Calculated properties

| formula | symmetry | case | method | remark | volume [Å³ per atom] | experimental value |
|---|---|---|---|---|---|---|
| AuAlTeSe | Pmm2 | under an applied pressure of 8 GPa | PBEsol+D3(BJ) | - | 19.8 | - |
| GeSi3 | P3m1 | - | DFT-PBEsol | - | 20.7 | - |
| ordered K$_{0.5}$Rb$_{0.5}$YCdAs$_2$ | Cm | under biaxial strain of -1.5% in the (001) plane | PET-OMAD-S+D3(BJ) (machine-learned potential) | - | 24.7 | - |
| Ga$_2$BP$_3$ | P3m1 | under an applied pressure of 1.5 GPa | DFT (r2SCAN) | - | 17.1 | - |
| PbSi3C | C2/m | at 8 GPa | rev-vdW-DF2 | - | 16.6 | - |
| zinc-blende HfC | F-43m | - | DFT-PBEsol | doubtful | 15.7 | - |
| TaAs | P$\bar{6}$m2 | - | DFT-PBE | - | 17.8 | - |
| TiWZn$_6$ | P4/mmm | - | vdW-DF2 | - | 15.3 | - |
| LuAlO$_3$ | C2/m | - | MACE-MPA-0 (machine-learned potential) | - | 11.4 | - |
| AgCuIn$_2$Se$_2$S$_2$ | P$\bar{4}$ | under biaxial strain of -0.8% in the (100) plane | DFT-PBE | - | 25.1 | - |
| SiO2 | Pna21 | - | Vashishta (force field) | - | 14.1 | SiO2 (P3221): volume = 13.03 Å³/atom (diffraction) |
| In$_2$AlAsSb$_2$ | P3m1 | under biaxial strain of -1.6% in the (0001) plane | DFT-PBE | - | 31.2 | - |
| TiSiO4 | Cmmm | +1% uniaxial strain along [001] | DFT (LDA) | - | 8.9 | - |
| cubic K$_3$Bi | - | - | PET-OMat-S (machine-learned potential) | - | 41.7 | K3Bi (P63/mmc): volume = 45.17 Å³/atom (diffraction) |
| FeMnSSe | R3m | under biaxial strain of +1.2% in the (10$\bar{1}$0) plane | DFT-PBEsol | - | 14.6 | - |
| ordered HgSe$_{0.4}$Te$_{0.6}$ | Cm | - | Stillinger-Weber (force field) | - | 31.4 | - |